Simulation summary

Formula	Space group	Case	Theory	Remark	Result	experiment
Mg4Au2Ag3	P-3m1	neutral Ag vacancy (14-fold site), 36-atom cell	HSE06	-	N(E) within ~0.4 eV of E_F 0.247 states/eV per atom	-
Lu2GeSiO7	Cm	neutral Cu_i defect, 33-atom cell, chemical potentials of the pure elements	r2SCAN+rVV10	doubtful: it includes the strain energy of another functional's geometry	ΔE_f 3.82 eV	-
ordered In0.5Ga0.5S0.5Se0.5	C2/m	Al_Ga defect, 1 out of 6	r2SCAN+rVV10	-	energy of substitution -0.60 eV	-
H6AsNO4	I-42d	P_N defect, 1 out of 4	DD-r2SCANH	-	calculated widest band gap in the vicinity of the Fermi level 8.625 eV; calculated energy gap between occupied and unoccupied states 8.625 eV	-
TaW3	Immm	(010)-oriented surface, 4.5 Å thick	EAM (force field)	-	surface formation energy 2.40 J m-2	-
VNiP	P-62m	O_P defect (3-fold site), 1 out of 9	LDA	doubtful: it includes the strain energy of another functional's geometry	energy of substitution 1.32 eV	-
Pt5Al	C2/m	Cu substituting for Pt (site 2 of 3), 1 in 30	HSE06	-	N(E) within ~0.4 eV of E_F 0.557 states/eV per atom	-
FeAsO4	P-1	Mn_Fe defect, 1 out of 10	r2SCAN+rVV10	-	energy of substitution -0.96 eV	-
Mg3AgIn	Pm-3m	neutral Ag_In defect, 30-atom cell, chemical potentials of the pure elements	LDA	doubtful: it includes the strain energy of another functional's geometry	ΔE_f -0.29 eV	-
Mo2RhCo5	Amm2	Nb_Mo defect (site 1 of 2), 1 out of 8	r²SCAN	doubtful: the average over energy may be far from the value at the Fermi level itself, and can even change the other way	N(E) within ~0.4 eV of E_F 0.699 states/eV per atom; near-E_F spin polarization -5.18 %	-
Nb4VC5	C2/m	-	PBEsol	-	V/N 10.6 Å^3/atom	-
GaAlSb2	C222	Si substituting for Sb, 1 in 16	HSE06	-	N(E) within ~0.4 eV of E_F 0.302 states/eV per atom	-
CdZn5S4Te2	P3m1	neutral V_Zn defect (site 5 of 5), 36-atom cell, chemical potentials of the pure elements	PET-MAD-S 1.6 (machine-learned potential)	-	ΔE_f 3.89 eV	-
VMnIr2	P4/mmm	Rh substituting for Ir, 1 in 16	r²SCAN	doubtful	energy of substitution 0.18 eV	-
RbMnO4	Pnma	-	r²SCAN	-	V/N 17.1 Å^3/atom	volume 17.42 Å³/atom (diffraction)
TaRh2Al	-	(110) film, about 10 Å thick, with Sn for the outermost Al	PBEsol	-	N(E) within ~0.2 eV of E_F 0.585 states/eV per atom	-
CoPt2Ni	R-3m	(11-20)-oriented surface, 6.7 Å thick	HISS	-	work function Φ 4.66 eV	-
Au5Sn2Sb2	C2/m	(010)-oriented surface, 6.7 Å thick	r²SCAN	doubtful: the cells may differ in a second way, such as a distortion that only some of them made, so their differences needn't come from the stated change	surface formation energy 0.38 J m-2	-
CuMoO4-III	P-1	Sb substituting for Cu, 1 in 4	HSE06	not the ground state	calculated widest band gap in the vicinity of the Fermi level 0.924 eV; calculated energy gap between occupied and unoccupied states 0.924 eV; net spin magnetic moment per cell 0.000 μ_B; maximum spin magnetic moment on a single atom 0.000 μ_B	-
Rb2SeF4Br2	I4/mmm	Ba substituting for Rb, 1 in 8	r²SCAN	-	a 7.134 Å; length of lattice vector c 8.964 Å; average nearest-neighbor distance at the 4-coordinate dopant site 2.610 Å; per-atom volume change ΔV/V_0 -2.384 %	-
InSbTe2	R3m	-	PET-OMat-S (machine-learned potential)	-	Hill shear modulus 11.26 GPa; polycrystalline Young's modulus (Hill) 28.05 GPa; elastic modulus C11 32.82 GPa; elastic modulus C12 11.29 GPa; elastic modulus C13 11.67 GPa; elastic modulus C33 30.29 GPa	-
Cs2PdAuO4	Amm2	(010)-oriented surface, 5.2 Å thick	SevenNet-l3i5 (machine-learned potential)	-	surface formation energy 0.13 J m-2	-
La2IrAu3Al4	P-4m2	neutral Al_Au defect (5-fold site), supercell size: 30 atoms	r²SCAN	-	N(E) within ~0.4 eV of E_F 0.515 states/eV per atom	-
AuCuSn2	P1	neutral Sn_i defect, supercell size: 24 atoms	HSE06	-	N(E) within ~0.4 eV of E_F 0.314 states/eV per atom	-